Simulation summary

Task: estimate the PET-OMat-S (machine-learned potential) result for a nanosheet of ordered MoS₁.₅Se₀.₅ (-2.4% in-plane biaxial strain).
Answer: energy relative to the unstrained structure 15.53 meV per atom and mean in-plane stress (σ_xx + σ_yy)/2 (negative in compression) -3.559 N/m

Q: What does DFT-PBE give for HgS [P3₂21] (lattice fixed to that of HgSe) (remark: without LO-TO splitting)?
A: The top zone-centre optical mode is 344 1/cm.
When unstrained HgS (cinnabar, P3121) is measured, the highest zone-centre phonon is 347.6 cm⁻¹ (powder, Raman spectroscopy).

Task: estimate the HSE06@PBE result for Ta₃N₅ [Imm2] ((001)-plane biaxial strain: -1.5%).
Answer: computed E_g 2.39 eV

Task: estimate the PET-OMAD-S+D3(BJ) (machine-learned potential) result for ZnSnN₂ [R-3m].
Answer: formation energy from the elements 0.03 eV per atom

Task: estimate the PBE0@PBE result for Sn₂CN₄ [Aea2].
Answer: computed E_g 3.59 eV

Q: What does DFT-PBEsol give for Ga₃Al₃As₂Sb₄ [Cm] (-2.4% biaxial (100) strain at constant perpendicular cell length)?
A: The direction-averaged hole mass m_h (harmonic mean) is 0.178 m_e, the energy relative to the unstrained structure is 15.18 meV per atom and the mean biaxial stress (tension positive) is -3.851 GPa.

Q: What does DFT-r2SCAN give for Zn₃MoN₄ [Pmc2₁] (remark: doubtful)?
A: The average electron effective mass is 0.89 m_e.

Q: What does PET-OMat-S (machine-learned potential) give for Li2BiNbO6 [R3]?
A: The cell volume per atom is 11.6 Å³/atom.

Q: What does DFT (LDA) give for ordered Ga₀.₆Al₀.₄As [R3m]?
A: The computed E_g is 0.84 eV.
Experimentally, Ga0.6Al0.4As (alloy, F-43m) has a band gap of 1.92 eV (film, 296 K, band-edge photoluminescence peak energy, composition by AES).

Task: estimate the PW91 result for LiBS₂ [R3m].
Answer: direction-averaged hole mass m_h (harmonic mean) 0.792 m_e

Task: estimate the DFT (LDA) result for Pt3IrSi4 [Pm].
Answer: DOS within ~0.2 eV of E_F 0.228 states/eV per atom

Task: estimate the MACE-MPA-0 (machine-learned potential) result for TiCrC2 [R-3m] (remark: without LO-TO splitting).
Answer: top zone-centre optical mode 614 1/cm